| compound | space group | system | measured | method | remark | result |
|---|---|---|---|---|---|---|
| Al₃Se₆Y | P3̄1c, #163 | - | - | r2SCAN+U ΔSCF, scaled to measurement | - | estimated position of the lowest-energy 4f–5d absorption of trivalent cerium 2.86 eV |
| AsP₃ | P2₁/m, #11 | - | - | r2SCAN+rVV10 | - | shear modulus μ 22 GPa; Young's modulus of elasticity 54 GPa |
| Mn₂O₆W | P4₂/mnm, #136 | - | - | r2SCAN+U | - | magnetization M 0.00 μB/atom |
| KMoO₆Ta | Cc, #9 | - | - | hybrid DFT (HSE06) | - | mean atomic volume 16.2 A^3/atom |
| CoGe₂NiTa₂ | Pmn2₁, #31 | - | - | DFT (r2SCAN) | - | shear modulus μ 98 GPa; Young's modulus of elasticity 254 GPa |
| pyrochlore Ge₂O₇Tl₂ | - | - | - | DFT (r2SCAN) | - | mean atomic volume 11.1 A^3/atom |
| GaS₄Y₅ | Cmcm, #63 | - | - | r2SCAN+rVV10 | - | enthalpy of formation -2.00 eV/atom |
| rock salt HfN | Fm3̄m, #225 | compare: structure | volume 11.53 Å³/atom (diffraction), formation enthalpy -369.4 kJ/mol (NaCl type) | DFT (LDA) | - | V_0 (LDA) 11.15 A^3/atom; LDA formation energy -2.106 eV/atom |
| AgMgPS₄ | I4̄, #82 | - | - | hybrid DFT (HSE06) | - | calculated E_g^dir 3.60 eV |
| Pd2GeSi | P21/m | (011) surface | - | DFT (r2SCAN) | - | surface energy σ 1.06 J/m2 |
| Ti3Mo2Tc2 | R-3m | (11-20) surface | - | DFT (r2SCAN) | - | surface energy σ 2.69 J/m2 |
| CrSi2P4 | R3m | - | - | DFT (r2SCAN) | - | enthalpy of formation -0.24 eV/atom |
| Ho3Pt2 | P4/mbm | (001) surface | - | DFT (r2SCAN) | - | surface energy σ 1.24 J/m2 |
| SrLaMgTaO6 | P21 | (11-1) surface | - | DFT (r2SCAN) | - | surface energy σ 1.44 J/m2 |
| ordered In₂Se₂.₅S₀.₅ | I4̄m2, #119 | copper in an interstitial position | - | DFT (r2SCAN) | - | relaxation volume of one Cu interstitial -1.0 Å^3; M_tot(host cell + one Cu atom) − M_tot(host cell) 0.00 Bohr magnetons |
| Mn3V2O10 | C2/m | - | - | r2SCAN+rVV10 | - | shear modulus μ 18 GPa; Young's modulus of elasticity 47 GPa |
| InAl3P4 | P63mc | - | - | hybrid DFT (HSE06) | - | calculated E_gap 2.31 eV |
| Ni7PtGa16S32 | Cm | - | - | r2SCAN+rVV10 | - | density 4.18 g/cm³; E_hull (compound itself excluded from the hull) 41 meV per atom; cohesive energy per atom 4.05 eV/atom |
| K₂Se₂₂Zn₂₁ | Pm, #6 | - | - | r2SCAN+rVV10 | - | magnetization M 0.00 μB/atom |
| orthorhombic CdN₂Sn | - | - | - | r2SCAN+rVV10 | - | mean atomic volume 15.5 A^3/atom |
| CaNd2Os3Si9 | Cmmm | neutral Nd vacancy | - | DFT (r2SCAN) | 4f moments left out | total magnetic moment difference (cell with one vacancy minus perfect cell) 0.00 Bohr magnetons |
| Bi₂Co₁₂Fe₁₀Na | P4/mmm, #123 | - | - | DFT (r2SCAN) | - | ⟨γ⟩_Wulff 0.61 J/m2; Wulff area fraction of the main facet family 80 %; flatness of the equilibrium crystal habit 7.49; elongation of the Wulff polyhedron 1; degree of sphericity of the equilibrium crystal habit 0.51; E_f of a 5 nm nanoparticle -0.010 eV/atom |
| inverse spinel In₂MgO₄ | P4₁22, #91 | - | - | DFT (r2SCAN) | - | mean atomic volume 12.5 A^3/atom |
| AsGeSe(001) surface | Pnna, #52 | - | - | r2SCAN+rVV10 | - | ionization potential (IP) 5.91 eV |